DFT results

r2SCAN meta-GGA gives ordered Zr₀.₅Ti₀.₅O₂ (001) (space group P2/c) (slab thickness = 7.6 Å) a computed lowest direct band-gap energy E_dir of 2.865 eV. When bulk Zr0.5Ti0.5O2 (alloy, Pbcn) is measured, the band gap is 3.65 eV (diffuse reflectance at room temperature). r2SCAN meta-GGA gives the Ge_Al defect in AlAgTe₂ (space group I4̄2d) (substituted fraction x = 1/10) a M_tot per cell of 0.992 Bohr magnetons and a maximum local spin moment of 0.113 Bohr magnetons. HSE06@PBE gives the (0001) surface of α-quartz SiO2 (space group P3221) (11.0 Å film) an EA of 4.22 eV. When SiO2 (amorphous) is measured, the electron affinity is 0.9 eV (300 K, approximate). HSEsol predicts that TiInAlMgN₄ (space group P3m1) has a computed largest gap near E_F of 1.208 eV and a computed electronic gap between occupied and empty levels of 1.208 eV. DFT (PBE) predicts that Sc₂ZnN₂F₂ (space group F4̄3m) has a formation enthalpy of -1.85 eV/atom. DFT (PBE) predicts that CrB-type CaSi (001) (slab thickness = 3.9 Å) has a surface energy γ of 0.90 J m⁻². PBE+D3(BJ) predicts that the neutral v_Sn defect (next to 1 S and 5 Se) in ordered ZrSnS₁.₅Se₂.₅ (space group P1) (24 atoms per supercell, pure elements as reference) has an E_f of 3.73 eV. WC gives the (100) surface of Zn4Se2TeS (space group I-42m) (5.7 Å film) (remark: doubtful: it includes the strain energy of another functional's geometry) a surface energy γ of 0.38 J m⁻². DFT (PBE) gives ordered Si₀.₅Ge₂.₅C₂ (space group Cm) a density of 5.266 g cm⁻³, an average nearest-neighbor distance of 1.936 Å, a length of lattice vector a of 19.22 Å, a lattice parameter b of 3.064 Å, a lattice parameter c of 4.841 Å and a cell angle beta (conventional cell) of 103.6 degrees. DFT-LDA predicts that the neutral Se_Ga defect (next to 1 Ga and 3 Se) in a sheet of ordered GaTe₀.₅Se₀.₅ (periodic cell with 36 atoms) (remark: doubtful) has an electron work function of 5.42 eV. DFT (PBEsol) gives In substituting for Ga in Cu2GaScO4 (space group P-3m1) (1 in 4) a substitution energy E_sub of 0.71 eV. DFT (PBEsol) gives the (010) surface of BaIn2Al2 (space group Imm2) (9.5 Å film) an electron work function of 3.67 eV. r2SCAN+rVV10 gives the (001) surface of Pd4Se (space group P-421c) (8.5 Å film) an electron work function of 4.81 eV. HSE06@PBE gives a sheet of WMo2S4Se2 (space group Cm) (2 layers) (remark: doubtful) an EA of 3.59 eV. DFT (PBE) predicts that ordered Hg₀.₅Cd₀.₅Se₀.₅Te₀.₅ (space group Pmm2) has a length of lattice vector a of 4.561 Å, a lattice parameter b of 4.566 Å and a lattice parameter c of 6.423 Å. RPBE gives the (110) surface of white tin (Sn) (slab thickness = 4.1 Å) an electron work function of 4.27 eV. As measured, Sn (I41/amd) has a work function of 4.42 eV.